CdZnS₂ (#119), tellurium substituting for sulfur (Te_{S}) (next to 2 Cd and 2 Zn), 1 out of 16 | MS-B86bl | calculated maximum gap around the Fermi energy 1.367 eV | calculated energy gap between occupied and unoccupied states 1.367 eV
Rb₂SnAs₂ (#72), germanium substituting for arsenic (Ge_{As}), 1 out of 12 | DD-RSH-CAM | calculated maximum gap around the Fermi energy 1.439 eV | calculated energy gap between occupied and unoccupied states 1.439 eV | total spin magnetic moment of the cell 1 μB | maximum local spin moment 0.353 μB
Sr₂LaNbN₄ (#31) | r²SCANh | calculated maximum gap around the Fermi energy 2.704 eV | calculated energy gap between occupied and unoccupied states 2.704 eV
GaAlPSb (#6) | WC | calculated maximum gap around the Fermi energy 0.334 eV | calculated energy gap between occupied and unoccupied states 0.334 eV
MgZnGa2Al2O8 (Imm2), neutral O vacancy (next to 1 Al, 2 Ga and 1 Mg), 28-atom cell | HSE | calculated maximum gap around the Fermi energy 3.074 eV | calculated energy gap between occupied and unoccupied states 3.074 eV
Pb2O3 (R-3), Ge substituting for Pb (6-fold site), 1 in 16 | GW (G0W0@r²SCAN) | calculated maximum gap around the Fermi energy 2.075 eV | calculated energy gap between occupied and unoccupied states 2.075 eV
MgCd₄Se₂Te₃ (#8) | GGA-PBEsol | calculated maximum gap around the Fermi energy 0.718 eV | calculated energy gap between occupied and unoccupied states 0.718 eV
LiTlZnSe₂ (#156) | HSE | calculated maximum gap around the Fermi energy 1.445 eV | calculated energy gap between occupied and unoccupied states 1.445 eV
KLiPdCl₆ (#149) | PBE0 | calculated maximum gap around the Fermi energy 3.570 eV | calculated energy gap between occupied and unoccupied states 3.570 eV
triclinic CaGe₂O₅, magnesium substituting for calcium (Mg_{Ca}), 1 out of 4 | DD-RSH-CAM+SOC | calculated maximum gap around the Fermi energy 6.463 eV | calculated energy gap between occupied and unoccupied states 6.463 eV
YTl2GaI6 (R3), neutral H interstitial, 30-atom cell | HSE | calculated maximum gap around the Fermi energy 1.251 eV | calculated energy gap between occupied and unoccupied states 1.213 eV | total spin magnetic moment of the cell 1 μB | maximum local spin moment 0.317 μB
Sr₃AsClBr₂ (#123), neutral bromine antisite on the chlorine site (Br_{Cl}), periodic cell with 28 atoms | HSE | calculated maximum gap around the Fermi energy 2.290 eV | calculated energy gap between occupied and unoccupied states 2.290 eV
hexagonal yttrium sesquioxide (#164), phosphorus substituting for oxygen (P_{O}) (6-fold site), 1 out of 27 | HSE | calculated maximum gap around the Fermi energy 2.685 eV | calculated energy gap between occupied and unoccupied states 1.255 eV | total spin magnetic moment of the cell 1 μB | maximum local spin moment 0.575 μB [measured: undoped Y2O3 (Ia-3): band gap 5.6 eV (approximate)]
KYRuH₆ (#216), neutral yttrium antisite on the ruthenium site (Y_{Ru}), periodic cell with 72 atoms | r²SCAN+D3(BJ)-ATM (remark: doubtful) | calculated maximum gap around the Fermi energy 1.173 eV
thortveitite-type In2Ge2O7 (C2/m), Ag substituting for In, 1 in 6 | HSE | calculated maximum gap around the Fermi energy 1.801 eV | calculated energy gap between occupied and unoccupied states 1.620 eV [measured: undoped In2Ge2O7 (C2/m): band gap 4.43 eV]
In3Ga5P8 (Amm2) | HISS | calculated maximum gap around the Fermi energy 2.377 eV | calculated energy gap between occupied and unoccupied states 2.377 eV
Cd₃ZnS₄ (#6), neutral cadmium vacancy (V_{Cd}) (site 2 of 6), periodic cell with 32 atoms | CAM-B3LYP (remark: doubtful: the run may have ended in a false, metastable or unconverged electronic or spin state) | calculated maximum gap around the Fermi energy 2.030 eV | calculated energy gap between occupied and unoccupied states 0.000 eV
InGa₃Al₂N₆ (#21) | GW (G0W0@HSE06) | calculated maximum gap around the Fermi energy 3.519 eV | calculated energy gap between occupied and unoccupied states 3.519 eV
Na2CaZn2O4 (C2/m), Au substituting for Zn, 1 in 6 | PBEsol+D3(BJ) | calculated maximum gap around the Fermi energy 1.888 eV | calculated energy gap between occupied and unoccupied states 0.091 eV
Al7P5As2 (Cm) | LDA | calculated maximum gap around the Fermi energy 1.399 eV | calculated energy gap between occupied and unoccupied states 1.399 eV
wurtzite cadmium(II) telluride (#186), tantalum substituting for cadmium (Ta_{Cd}), 1 out of 18 | HSE03 (remark: doubtful) | calculated maximum gap around the Fermi energy 0.703 eV [measured: CdTe (P63mc): band gap 1.47 eV (film, UV-Vis absorption)]
Ca2TiO4 (Fddd), neutral Ca interstitial, 28-atom cell | DD-RSH-CAM | calculated maximum gap around the Fermi energy 4.306 eV | calculated energy gap between occupied and unoccupied states 2.568 eV
In₅Ga₂As₇ (#8), zinc substituting for indium (Zn_{In}) (site 4 of 5), 1 out of 15 | HSE | calculated maximum gap around the Fermi energy 0.306 eV | calculated energy gap between occupied and unoccupied states 0.000 eV
HgZnTe2 (Pmn21), Se substituting for Te (next to 3 Hg and 1 Zn), 1 in 16 | PBE0+SOC | calculated maximum gap around the Fermi energy 1.179 eV | calculated energy gap between occupied and unoccupied states 1.179 eV
NaBa4B3N6 (Im-3m), neutral N interstitial, 28-atom cell | evGW@r²SCAN (remark: doubtful) | calculated maximum gap around the Fermi energy 2.606 eV
Y₆ScInN₈ (#10) | r²SCAN | calculated maximum gap around the Fermi energy 0.906 eV | calculated energy gap between occupied and unoccupied states 0.906 eV
delafossite LaCuO₂ (#166), cadmium substituting for copper (Cd_{Cu}), x_Cd = 25% | HSE (remark: doubtful: the cell isn't fully relaxed) | calculated maximum gap around the Fermi energy 1.933 eV | calculated energy gap between occupied and unoccupied states 0.360 eV | total spin magnetic moment of the cell 1 μB | maximum local spin moment 0.155 μB
alpha-elemental boron, substitutional manganese dopant (Mn_{B}) (6-fold site), 1 out of 48 | evGW@r²SCAN | calculated maximum gap around the Fermi energy 0.551 eV | calculated energy gap between occupied and unoccupied states 0.551 eV [measured: undoped B (β-rhombohedral, R-3m): band gap 1.5 eV (approximate)]
Pb5SSe2Te2 (C2/m) | r²SCAN | calculated maximum gap around the Fermi energy 0.736 eV | calculated energy gap between occupied and unoccupied states 0.736 eV
Al₆Ge₅ (#167), tin substituting for germanium (Sn_{Ge}) (6-fold site), 1 out of 20 | HSE | calculated maximum gap around the Fermi energy 0.707 eV | calculated energy gap between occupied and unoccupied states 0.707 eV
Ag9BS6 (P1) | r²SCANh | calculated maximum gap around the Fermi energy 1.235 eV | calculated energy gap between occupied and unoccupied states 1.235 eV
Ag3SiF7 (Cm) | HSEsol (remark: doubtful) | calculated maximum gap around the Fermi energy 2.757 eV